DFT results

We ran GGA-PBE on FeS (space group Pnma) and found that its volume is 12 Å³ per atom. As measured, FeS (P-62c) has a volume of 15.08 Å³/atom (294 K, diffraction).
We ran GGA-PBEsol on AlScSi2O7 (space group C2) and found that its volume is 10 Å³ per atom.
When Al2InGaTe4 (space group I222) is calculated with PET-OMAD-S (machine-learned potential), the volume is 27 Å³ per atom.
We ran MACE-MPA-0 (machine-learned potential) on TaTiC2 (space group R-3m) and found that its volume is 11 Å³ per atom.
When ZrSnS4 (space group Imma) is calculated with PET-MAD-S 1.6 (machine-learned potential), the volume is 24 Å³ per atom.
We ran MACE-MPA-0 (machine-learned potential) on fluorite MgF2 (space group Fm-3m) and found that its volume is 10 Å³ per atom. Experiment gives MgF2 (P42/mnm) a volume of 10.73 Å³/atom (diffraction).
We ran GGA-PBEsol on TaTiSr2O6 (space group P4/mmm) and found that its volume is 12 Å³ per atom.
When ordered MoAs1.5P0.5 (space group Cm) is calculated with GGA-PBEsol, the volume is 16 Å³ per atom.
When SnCdP2 (space group R3m) is calculated with PET-OMAD-S (machine-learned potential), the volume is 25 Å³ per atom.
When ilmenite-type ZnTiO3 (space group R-3) is calculated with rigid-ion Morse (force field), the volume is 10 Å³ per atom.
When NbScB2 (space group Pmn21) is calculated with r²SCAN, the volume is 12 Å³ per atom.
When NiAs-type CrTe (space group P63/mmc) is calculated with GGA-PBEsol, the volume is 22 Å³ per atom. Experiment gives CrTe (P63/mmc) a volume of 21.31 Å³/atom (diffraction).
We ran PET-MAD-S 1.6 (machine-learned potential) on LiTlIBr (space group R3m) and found that its volume is 31 Å³ per atom.
When TiSi (space group Cmmm) is calculated with GGA-PBEsol, the volume is 14 Å³ per atom.
We ran PET-OMat-S (machine-learned potential) on ordered PbSi1.5Ge2.5 (space group Cm) and found that its volume is 26 Å³ per atom.
We ran SevenNet-0 (machine-learned potential) on delafossite YCuO2 (space group R-3m) and found that its volume is 16 Å³ per atom.
We ran r²SCAN on Ag2La6SiGeS14 (space group P3) and found that its volume is 23 Å³ per atom.
We ran GGA-PBEsol on In2Ga2PAs3 (space group Pmm2) and found that its volume is 25 Å³ per atom.
We ran r²SCAN on AlGa2In2P2As3 (space group Cm) and found that its volume is 24 Å³ per atom.
We ran LDA on GeBi2Te4 (space group R-3m) and found that its volume is 31 Å³ per atom. In experiments on it, the volume is 29.61 Å³/atom (diffraction).
We ran r²SCAN on alpha-Ga2O3 (space group R-3c) and found that its volume is 10 Å³ per atom. As measured, Ga2O3 (C2/m) has a volume of 10.44 Å³/atom (273 K, diffraction).
When TiO2(B) is calculated with MACE-MPA-0 (machine-learned potential), the volume is 12 Å³ per atom. When TiO2 (P42/mnm) is measured, the volume is 10.41 Å³/atom (diffraction).
When HfIn3Sc3MgO12 (space group C2) is calculated with MACE-MPA-0+D3(BJ) (machine-learned potential), the volume is 15 Å³ per atom.
When 1T-FeCl2 is calculated with LDA, the volume is 19 Å³ per atom. When FeCl2 (R-3m) is measured, the volume is 21.91 Å³/atom (diffraction).